| crystal | space group | case | functional | result | observed |
|---|---|---|---|---|---|
| calcite-type GaBO3 | R-3c | +3% biaxial strain in the (0001) plane | DFT-PBE | calculated minimum vertical band gap 3.180 eV | - |
| Ca3AsSb | Pm-3m | - | SevenNet-0 (machine-learned potential) | volume 33 Å3/atom | - |
| cubic BaTiO3 | Pm-3m | -1.5% uniaxial strain along [111] | DFT-PBEsol | cell parameter a 3.962 Å; theoretical density 6.229 g/cm³; avg. NN distance rNN 2.142 Å; shortest O nearest-neighbour distance 1.981 Å; longest center-to-vertex distance in the O coordination polyhedron 1.981 Å; avg. transverse strain εT 0.330 % | unstrained BaTiO3 (cubic perovskite, Pm-3m): a = 4.012 Å (above 200 C); unstrained BaTiO3 (cubic, Pm-3m): density = 6.02 g/cm³ |
| AlGaO3 | R3c, no. 161 | ε_biax = +1% in the (0001) plane, all other strains zero | PW91 | calculated minimum vertical band gap 4.094 eV | AlGaO3 (alloy, R-3c): band gap = 6.45 eV (film, XPS energy-loss onset) |